DFT results

[r2SCAN0] wurtzite cadmium selenide in No. 186, +1% biaxial (10-10) strain at constant perpendicular cell length: theoretical smallest direct gap = 2.406 eV; vs experiment: unstrained CdSe (P63mc): band gap = 1.73 eV (bulk)
[DD-r2SCANH] Na₃ScY₂O₆ in No. 12, using the Y₂ScCu₃O₆ cell parameters: theoretical smallest direct gap = 4.832 eV
[GLLB-SC] HfZnN₂ in No. 156, +3% axial strain in the [0001] direction: theoretical smallest direct gap = 3.635 eV
[HSE06] InRbO₂ in No. 166: theoretical smallest direct gap = 3.815 eV
[GLLB-SC] cubic strontium chloride, biaxial ε_∥ = -1.2%, (111) plane: theoretical smallest direct gap = 9.560 eV; vs experiment: unstrained SrCl2 (Fm-3m): band gap = 7.5 eV (Cl K and L2)
[HSE06] Y2ScInN4 in Pmm2, -2.4% uniaxial strain along [001]: theoretical smallest direct gap = 1.785 eV
[HSE06] Al₂InNAs₂ in No. 44, using the InAl₂NP₂ cell parameters: theoretical smallest direct gap = 1.122 eV
[SCAN0] BeMgGe₂As₄ in No. 82: theoretical smallest direct gap = 2.240 eV